DFT results

According to DD-r²SCANH with spin-orbit coupling, BaGeO3 [P2_1/c] has a calculated band-gap energy of 6.93 eV.

According to r²SCAN+rVV10, Cd2Se3Zn [Cc] has a calculated band-gap energy of 1.20 eV. In experiments on Cd2Se3Zn (alloy, P63mc), the band gap is 1.99 eV (295 K, photoluminescence).